According to SCAN+rVV10, orthorhombic ordered Zr2.5Ti0.5GaC (space group Amm2) has an average volume per atom of 17.1 Å³/atom.

At the PBEsol+DMFT level, Gd2Rh3Al (space group R-3m) (at 7.5 GPa) shows a largest persistent d-electron local moment in the paramagnet of 0.040 μB, a largest instantaneous d-shell magnetic moment of 1.180 μB and a quasiparticle mass renormalization of 1.046.

At the HSEsol level, triclinic C6H12Se2 (space group P-1) shows a calculated band gap Eg of 2.69 eV.

At the DFT (PBEsol) level, tetragonal Co7Ni (space group I4/mmm) (fixed Co7Ir cell) (remark: doubtful: it relaxed to a cell whose proportions differ from the given one's by over 8%) shows a total magnetic moment per atom of 1.60 Bohr magnetons per atom.

According to HSE06 hybrid DFT, orthorhombic ordered Mg0.4Cd0.6S0.6Se0.4 (space group Imm2) (uniaxial [001] strain of -1%) has a calculated band gap Eg of 2.39 eV.

Experiment gives TaMoN (P4/nmm) a volume of 12.34 Å³/atom (diffraction). According to DFT (PBEsol), tetragonal TaMoN (space group P4/nmm) has an average volume per atom of 12.2 Å³/atom.

At the r2SCAN meta-GGA level, MnReIr8 (space group P4/m) (spins 120° spiral) shows a maximum atom-resolved spin moment of 3.607 μB.

At the DFT-LDA level, fcc Kr (space group Fm-3m) (remark: doubtful) shows a directionally averaged hole effective mass (harmonic mean) of 1.903 mₑ.

At the DFT (PBEsol) level, CoNi2Cd (space group P4/mmm) shows an average volume per atom of 12.5 Å³/atom.

Experiment gives unstrained HgTe (F-43m) a volume of 33.50 Å³/atom (diffraction). At the r2SCAN-L level, cubic HgTe (space group F-43m) (-3% (110) biaxial strain) shows an average volume per atom of 35.4 Å³/atom.

At the r2SCAN meta-GGA level, orthorhombic Cr2RhPt (space group Cmmm) (fixed V2RhPt cell) shows an average nearest-neighbor distance of 2.682 Å and an average Cr-site bond length (12 nearest neighbors) of 2.688 Å.

At the r2SCAN meta-GGA level, tetragonal ordered PbS0.4Se0.2Te0.4 (space group I4mm) (P = 1 GPa) shows a unit-cell edge length a of 4.395 Å, a unit-cell edge length c of 31.52 Å, a density of 7.825 g/cm3, an average nearest-neighbor distance of 2.937 Å, a shortest Se nearest-neighbour distance of 2.881 Å and a distance from selenium to the furthest atom in its first coordination sphere of 3.107 Å.